Compound, Symmetry, System, Functional, Remark, Result, expt.
YScInN3, P3m1, +3% shear strain between [11-20] and [1-100], vdW-DF2, -, electron band mass 0.50 m₀, -
GeSi3O8, C2/m, +2.25% biaxial strain in the (010) plane, HSE06, -, calculated lowest direct band-gap energy E_dir 5.347 eV, -
SbBP2, P-4m2, -, PBEsol, -, "near-Fermi-level density of states (DOS, window half-width ≈ 0.2 eV) 0.323 states/eV per atom; ⟨vF⟩ 7.835 10⁵ m/s", -
wurtzite aluminum antimonide, P63mc, -, PBE, -, directional harmonic mean hole mass ⟨1/mh*⟩⁻¹ 0.199 m₀, "AlSb (zincblende, F-43m): hole mass = 0.4 m_e (300 K)"
CdZn3S3Se, Pm, +0.5% biaxial strain in the (001) plane, Stillinger-Weber (force field), -, E_strain 0.438 meV per atom; mean biaxial stress (tension positive) 0.646 GPa, -
InGaAl2N4, Pm, +1.5% biaxial strain in the (010) plane, PBEsol, -, unit cell dimension a 5.332 Å; b-axis length 3.188 Å; c-axis length 5.700 Å; volumetric mass density 5.048 g cm⁻³; average distance from each atom to its closest neighbor 1.940 Å; d_min(N–first shell) 1.880 Å, -
Hg4PbSiP4, Amm2, at 3 GPa, PBEsol, doubtful, "near-Fermi-level density of states (DOS, window half-width ≈ 0.2 eV) 0.344 states/eV per atom", -
Cu2CdSnO4, P-3m1, at 5 GPa, HSE06, -, calculated band gap 0.00 eV, -
cobalt chloride (CoCl2), -, "two-dimensional crystal, +1.5% uniaxial strain along a shortest lattice vector", SevenNet-0 (machine-learned potential), without LO-TO splitting, highest-frequency Γ mode without LO–TO splitting 226 1/cm, -
zinc-blende indium phosphide, F-43m, -, PBE, -, V/N 26.5 A^3/atom, volume = 25.41 Å³/atom (diffraction)
β-copper(I) chloride, -, -0.8% uniaxial strain along [1-100], GFN1-xTB (tight binding), -, electron band mass 0.40 m₀, unstrained CuCl (phase not stated): electron mass = 0.43 m_e (weighted average over directions)
TiNbAlC, P63mc, -, PBE, -, V/N 14.3 A^3/atom, -